Se in C2, #5 | DFT (LDA) | theoretical band gap E<sub>g</sub> 0.19 eV; vs measured: Se (P3121): band gap = 1.74 eV
InAl<sub>2</sub>As<sub>3</sub>(11-20) in P3m1, #156, 8.2 Å thick | DFT-PBEsol | theoretical band gap E<sub>g</sub> 1.09 eV
1T-TaS<sub>2</sub>, 2D sheet, 3-layer slab | r²SCAN+rVV10 | theoretical band gap E<sub>g</sub> 0.00 eV
AlGa<sub>3</sub>N<sub>4</sub> in P1, #1 | WC | theoretical band gap E<sub>g</sub> 2.45 eV; vs measured: Al0.25Ga0.75N (alloy): optical gap = 4.2 eV (film, nanostructure, 10 K, approximate absorption edge, waveguide layer in GaN quantum dot heterostructure, photoluminescence excitation)
Rb2Sn2O3 in R-3m | GW (G0W0@PBE) | theoretical band gap E<sub>g</sub> 1.96 eV
BiSbSeTe<sub>2</sub> in P2<sub>1</sub>/m, #11, 2D sheet, 1 layer thick | HSEsol | theoretical band gap E<sub>g</sub> 1.09 eV
SrPbCl<sub>4</sub>(11-20) in R-3m, #166, 5.0 Å thick | PBE0@PBE | theoretical band gap E<sub>g</sub> 6.02 eV
HfSnO<sub>4</sub>(010) in Cmmm, #65, 3.4 Å thick | DFT-PBEsol | theoretical band gap E<sub>g</sub> 0.00 eV
CdZnSeTe in R3m, #160 | PBE0+D3(BJ)-ATM | theoretical band gap E<sub>g</sub> 1.55 eV
MoSeTe in P-3m1, #164 | HSE06@PBE | theoretical band gap E<sub>g</sub> 0.90 eV
beta-NaFeO2-type ZnGeN<sub>2</sub>(100), 13.8 Å thick | HSE06@PBE | theoretical band gap E<sub>g</sub> 2.18 eV; vs measured: bulk ZnGeN2 (Pna21): band gap = 3.4 eV (photoluminescence)
2H-AlP(10-10), 6.7 Å thick | DFT-PBEsol | theoretical band gap E<sub>g</sub> 1.74 eV; vs measured: bulk AlP (F-43m): band gap = 2.5 eV (300 K)
MgZnO<sub>2</sub>(11-20) in R-3m, #166, 4.6 Å thick | PBE0@PBE | theoretical band gap E<sub>g</sub> 2.60 eV; vs measured: Mg0.5Zn0.5O (alloy): band gap = 4.5 eV (film, metastable solid solution)
CdZnSeS in R3m, #160 | DFT-HSE06 | theoretical band gap E<sub>g</sub> 1.72 eV; vs measured: Cd0.5Zn0.5S0.5Se0.5 (wurtzite, P63mc): band gap = 2.45 eV (film, 300 K, optical transmission)
zincblende TiC in F-43m, #216 | DFT-PBEsol | theoretical band gap E<sub>g</sub> 0.35 eV
HgGa<sub>2</sub>Te<sub>4</sub> in I-42m, #121 | HSE06@PBE | theoretical band gap E<sub>g</sub> 1.01 eV
rock-salt YN in Fm-3m | DFT-HSE06 | theoretical band gap E<sub>g</sub> 1.08 eV; vs measured: band gap = 1.5 eV
In<sub>5</sub>P<sub>4</sub>Sb in R3m, #160 | DFT-PBEsol | theoretical band gap E<sub>g</sub> 0.00 eV
ZrRuNiSi<sub>2</sub>(100) in I-4m2, #119, 7.7 Å thick | DFT-PBE | theoretical band gap E<sub>g</sub> 0.00 eV
Hf<sub>5</sub>ZrN<sub>6</sub>(100) in C2/m, #12, 9.7 Å thick | DFT-PBE | theoretical band gap E<sub>g</sub> 0.00 eV
MgSnO2 in P21/m, (010) surface, 7.0 Å film | PBE0@PBE | theoretical band gap E<sub>g</sub> 3.47 eV
YRe<sub>2</sub>GeC in Cmcm, #63 | DFT-PBEsol | theoretical band gap E<sub>g</sub> 0.00 eV
K<sub>2</sub>Li<sub>2</sub>HfTiN<sub>4</sub> in I-42m, #121 | HSEsol | theoretical band gap E<sub>g</sub> 2.90 eV
CaF2-type NiSi<sub>2</sub>(110), 11.4 Å thick | DFT-PBE | theoretical band gap E<sub>g</sub> 0.00 eV